DFT results

| Compound | Space group | Method | Remark | Bulk elastic modulus [GPa] | experiment |
|---|---|---|---|---|---|
| SbGa3N3As | Cm | GGA-PBEsol | - | 115 | - |
| V5MoN6 | P-62m | GGA-PBEsol | - | 366 | - |
| MgYIr2In2 | P-3m1 | SevenNet-0 (machine-learned potential) | doubtful: it relaxed to a cell whose proportions differ from the given one's by over 8% | 109 | - |
| RhSn2 | Fm-3m | HSE | - | 118 | - |
| IrAl2 | P-62m | MACE-MPA-0 (machine-learned potential) | - | 183 | - |
| ZrMoN2 | Amm2 | GGA-PBEsol | - | 300 | - |
| Zr2TiSe6 | C2/m | rVV10 | - | 36 | - |
| BaAuAgGe2 | I-4m2 | PET-OMat-S (machine-learned potential) | - | 59 | - |
| ordered CaLaAl1.5Ga0.5Si2 | Cm | PET-OMAD-S (machine-learned potential) | - | 61 | - |
| RbBaAs | P63/mmc | PET-OMat-S (machine-learned potential) | - | 24 | - |
| In6Al2Sb5As3 | Cm | PET-OMat-S (machine-learned potential) | - | 44 | - |
| K2ScInCl6 | R-3 | GGA-PBEsol | - | 18 | - |
| InTa3B8 | P6/mmm | GGA-PBEsol | - | 173 | - |
| Ca2C3 | C2/m | GGA-PBEsol | - | 86 | bulk modulus = 84 GPa (monoclinic C2/m, synchrotron powder XRD on decompression) |
| Li2HfCl6 (lithium hexachlorohafnate) | R-3 | rVV10 | - | 20 | - |
| In3AsO4 | P63 | SevenNet-0 (machine-learned potential) | - | 15 | - |